Crystal, Space group, System, Theory, Remark, Work function Φ [eV], measured
TaTiO4, Cmmm, "(010) surface, 6.8 Å film", LDA, -, 4.45, -
MoNiSi, F-43m, "(110) surface, 4.0 Å film", PBE, -, 4.58, -
C1 I1 Y1, -, "Br-on-I substitution in a sheet, 1 in 8", PBE, -, 4.42, -
beta-tin nitride, P6_3/m, "(0001) surface plane, 5.2 Å film", PBE, -, 5.68, -
Ni1 Zn1, -, "thin (110)-oriented layer, about 8 Å thick, with Mn for the outermost Zn", PBE, -, 4.50, -
Ca4PSbO, I4mm, "(100) surface, 11.3 Å film", PBEsol, -, 3.06, -
Mo (molybdenum), -, "(001) surface plane, 6.3 Å film", r²SCAN, -, 3.76, "work function = 4.53 eV (bcc, single crystal, (001) face)"
Bi1 In1 N1 Sc1, P3m1, "(11-20) surface plane, 5.3 Å film", PW91, "doubtful: the cells may differ in a second way, such as a distortion that only some of them made, so their differences needn't come from the stated change", 3.41, -
fluorite-type cobalt disilicide, -, "(111) surface plane, 9.3 Å film", r²SCAN, -, 5.34, CoSi2 (Fm-3m): work function = 4.55 eV (polycrystal)
Ag1 Co1, P-6m2, "(11-20) surface plane, 5.3 Å film", PBEsol, -, 4.39, -
Ge1 Si1 W1, P4/mmm, "(110) surface plane, 6.9 Å film", PBEsol, -, 4.42, -
orthorhombic platinum silicide, Pnma, "(010) surface plane, 5.4 Å film", LDA, -, 5.06, PtSi (Pnma): work function = 5.4 eV (approximate mid-value of reported values)
IrPd2, Cmmm, "(010) surface, 5.8 Å film", PBEsol, -, 5.42, -
Co1 Ge1 Pt1 Si1, Pmn2_1, "(100) surface plane, 5.2 Å film", PBE, -, 4.71, -
Co1 Ni2 Si6, I4/mmm, "(100) surface plane, 3.8 Å film", r²SCAN, -, 4.55, -
α-Ti, P63/mmc, "(0001) surface, 4.6 Å film", PBE, -, 4.23, work function = 4.6 eV ((0001) face)
Ag2 Ce1 Se4 Y1, C2/m, "(100) surface plane, 12.3 Å film", PBEsol, -, 3.81, -
Mo1 N2 Ru1, P6_3/mmc, "(11-20) surface plane, 4.3 Å film", r2SCAN+rVV10, -, 4.36, -
Pt1 Se1 Te1, P3m1, "(11-20) surface plane, 3.9 Å film", PBEsol, -, 4.37, -
half-Heusler LuPtBi, F-43m, "(110) surface, 9.4 Å film", optB88-vdW, -, 3.87, -
ZnSnN2 (zinc tin nitride), P-6m2, "(11-20) surface plane, 7.3 Å film", PBE+D3, -, 4.39, "ZnSnN2 (Pna21): work function = 4.04 eV (film, (001) face, UPS)"
As1 Cs1 Fe2 Si1, I4mm, "(100) surface plane, 3.7 Å film", PBEsol, -, 4.04, -
As3 Cd4 Rb1, R-3m, "(11-20) surface plane, 11.2 Å film", PBE, -, 3.90, -
ordered TaMoAs0.5P1.5, Cm, "(010) surface plane, 8.3 Å film", r2SCAN+SOC, -, 4.73, -
B1 Ga1 N1 Sb1, P3m1, "(11-20) surface plane, 8.6 Å film", PBE+D2, -, 4.26, -
Sc1 Zn3, P6_3/mmc, "(0001) surface plane, 4.3 Å film", PBEsol, -, 4.36, -
C, -, sheet, r²SCAN, -, 4.28, -
AuCu3-type LaBi3, -, "(111) surface plane, 5.8 Å film", r²SCAN, -, 3.84, -
Bi1 Cl1 Nb1, P3m1, "atomically thin sheet, 1 layer", LDA, -, 4.10, -
Co1 Cu2, I4/mmm, "(001) surface plane, 22.0 Å film", PBE, -, 4.58, -
Al (aluminum), -, "(001) surface plane, 16.1 Å film", r²SCAN, -, 4.24, "work function = 4.41 eV (fcc, (001) face)"
Bi1 Sb3 Se2 Te4, -, "Pb-on-Sb substitution (site 1 of 3) in a sheet, 1 in 6", PBE, -, 5.09, -